Calculations on tetragonal Mg2LiNi3In2 (P-4m2) with GGA-PBE yield a lattice constant a of 4.422 Å, a lattice constant c of 6.269 Å, a density of 6.250 g/cm³ and a mean distance to the nearest neighbour of 2.693 Å.

Calculations on tetragonal Ba2CuWO6 (P4/mmm) (P4/mmm-type order, 33% pairs of dissimilar atoms) with GGA-PBEsol yield a volume of 13.8 Å³ per atom. As measured, Ba2CuWO6 (I4/m) has a volume of 13.37 Å³/atom (diffraction).